Calculated properties

1. YInGa$_4$Al$_2$N$_8$ [Pm, #6]: DFT (PBEsol) hole conductivity effective mass (directional harmonic mean) 0.861 m_e
2. BaCr$_2$O$_5$ [C2/m, #12]: r2SCAN meta-GGA maximum site-projected spin moment 2.760 μB
3. FeCoSeTe [Pmm2], -2.25% biaxial strain in the (001) plane: rev-vdW-DF2 unit-cell edge length a 3.631 angstrom, b 3.639 angstrom, lattice constant c 5.764 angstrom, mass density 7.006 g/cm³, ⟨d$_{NN}$⟩ 2.329 angstrom, minimum distance from Te to its nearest neighbors 2.460 angstrom
4. ZnO, sheet: PBE+D4+U conduction band minimum below the vacuum level 3.1 eV
5. Sn$_2$ZrTiO$_6$ [Amm2, #38]: WC (remark: doubtful: it relaxed to a cell whose proportions differ from the given one's by over 8%) hole conductivity effective mass (directional harmonic mean) 0.485 m_e
6. Ag$_3$Sb [Pm-3m, #221]: DFT (PBEsol) mass density 9.975 g/cm³, ⟨d$_{NN}$⟩ 2.971 angstrom, unit-cell edge length a 4.201 angstrom, average of the 12 shortest interatomic distances from the Ag site 2.971 angstrom; vs experimental value: Ag3Sb (dyscrasite): density 9.74 g/cm³
7. Ga$_2$AlP$_2$As [I-4m2, #119]: GFN1-xTB (tight binding) (remark: without LO-TO splitting) maximum zone-center phonon frequency (no LO-TO splitting) 371 cm-1
8. HfNbO4 [R-3m], +1.2% uniaxial strain along [0001]: r2SCAN meta-GGA electronic density of states near the Fermi level (within about 0.2 eV) 0.938 states/eV per atom, E(ε) − E(0) 0.402 meV/atom, axial stress under uniaxial loading (tensile positive) 2.024 GPa
9. cubic double perovskite strontium iron molybdenum oxide: DFT (PBEsol) average volume per atom 12 Å³/atom; vs experimental value: Sr2FeMoO6 (I4/mmm): volume 12.28 Å³/atom (diffraction)
10. PbGe2SnTe5 [P3m1]: rev-vdW-DF2 average volume per atom 30 Å³/atom
11. HfZrS4, sheet, +2% biaxial strain in its plane: DFT-LDA ionization potential 6.7 eV
12. NbSiC2 [P63mc], at 20 GPa: optB88-vdW computed band gap 0.0 eV